DFT results

Hf1 Nb2 Si8 Ta1 in No. 44 was studied in DFT-PBEsol, where its density ρ equals 7.074 g/cm³, its average distance from each atom to its closest neighbor equals 2.520 Å, its a equals 3.561 Å, its cell length b equals 7.178 Å, its unit cell dimension c equals 14.14 Å and its Ta-site bond length averaged over the 10 nearest neighbours equals 2.715 Å.

Within PBE+D3(BJ), Mo1 Nb1 S8 W2 in No. 156 is found to have an a of 3.187 Å, a unit cell dimension c of 24.05 Å, a density ρ of 6.381 g/cm³, an average distance from each atom to its closest neighbor of 2.419 Å, a minimum first-shell distance around W of 2.413 Å and a distance from tungsten to the furthest atom in its first coordination sphere of 2.414 Å.

Within PET-MAD-S 1.6 (machine-learned potential), Al5 As6 Ga1 in No. 157 is found to have a formation energy from the elements of -0.58 eV per atom.

Within HSE06@PBE, InGaN2 in Cm (-1.2% biaxial strain in the (010) plane) is found to have a theoretical minimum vertical band gap of 1.688 eV. Experiment gives In0.5Ga0.5N (alloy, wurtzite, P63mc) a band gap of 1.75 eV (film, 295 K, optical absorption).

Within DFT-PBE, SiO2 in P6422 (-1.2% biaxial strain in the (11-20) plane) (remark: doubtful) is found to have a hole effective mass mh* harmonically averaged over directions of 3.108 m_e.

ordered Sc0.5In0.5N in No. 166 was studied in rev-vdW-DF2, where its theoretical electronic band gap equals 1.88 eV.

Within DFT (LDA), wurtzite InN in P63mc is found to have a softest optical mode frequency at q = 0 (negative if unstable) of 85.23 cm-1.

Within DFT-PBEsol, titanium disilicide (TiSi2) in No. 71 is found to have a density of electronic states g(E) within roughly 0.2 eV on either side of the Fermi level of 0.457 states/eV per atom and a Fermi velocity averaged over the Fermi surface of 5.949 10⁵ m/s.

Li3 Os4 Si3 in No. 12 was studied in DFT-PBEsol (remark: doubtful: the average over energy may be far from the value at the Fermi level itself, and can even change the other way), where its density of electronic states g(E) within roughly 0.2 eV on either side of the Fermi level equals 0.551 states/eV per atom.

Within optB88-vdW, orthorhombic bismuth niobate (remark: doubtful: it includes the strain energy of another functional's geometry) is found to have a formation energy from the elements of -2.41 eV per atom.

Ge1 Pt6 Si2 in No. 174 (+1.5% equibiaxial strain in (0001)) was studied in DFT-r2SCAN, where its density of electronic states g(E) within roughly 0.2 eV on either side of the Fermi level equals 0.186 states/eV per atom, its ΔE vs. the undeformed cell equals 4.203 meV per atom and its mean biaxial stress (tension positive) equals 2.949 GPa.

Within DFT-PBEsol, ordered Mg0.5Zn0.5Co2O4 in No. 216 is found to have a volume per atom of 9.4 Å^3/atom.

Within PET-OMAD-S (machine-learned potential), Pb3 Se1 Sn1 Te3 in No. 123 (+1% uniaxial strain parallel to [110]) is found to have a volume per atom of 32.0 Å^3/atom.

Within optB88-vdW, Au1 Ge1 Lu1 in No. 186 (+1% [0001] uniaxial strain, lateral dimensions fixed) is found to have a theoretical electronic band gap of 0.00 eV.

Within DFT-PBE, Nb4AlC3 MAX phase (-2.25% equibiaxial strain in (11-20)) is found to have a volume per atom of 12.6 Å^3/atom.

Within MACE-MPA-0 (machine-learned potential), CsRbAl2BrCl5 in Imm2 (remark: doubtful: it relaxed to a cell whose proportions differ from the given one's by over 8%) is found to have a volume per atom of 34.3 Å^3/atom.

HfBr4 in P-43m was studied in rev-vdW-DF2, where its theoretical minimum vertical band gap equals 4.037 eV.

Within HSE06@PBE, MoSn2 in P6222 (remark: doubtful: the step to a band edge, which was taken from another method's bands, may not hold here) is found to have a theoretical electronic band gap of 0.66 eV.

ordered KTa0.5Nb0.5O3 in No. 160 (-0.75% equibiaxial strain in (0001)) was studied in DFT (LDA) (remark: doubtful), where its average electron effective mass equals 0.47 m_e.

Within DFT-PBEsol, ZnCdTe2 in R3m is found to have a theoretical minimum vertical band gap of 0.771 eV.

ordered Sc0.5Ga0.5N in No. 166 (+0.75% uniaxial strain parallel to [0001]) was studied in DFT-PBE, where its theoretical minimum vertical band gap equals 2.601 eV.

ordered ScGa0.5Al0.5O3 in No. 187 (at p = 4 GPa) was studied in RPBE, where its hole effective mass mh* harmonically averaged over directions equals 1.123 m_e.

Within SCAN, C1 Nb1 Ta1 in No. 10 (remark: doubtful: it includes the strain energy of another functional's geometry) is found to have a formation energy from the elements of -0.62 eV per atom.

Au1 O2 Sc1 in No. 194 (+3% equibiaxial strain in (0001)) was studied in revPBE, where its average electron effective mass equals 0.64 m_e.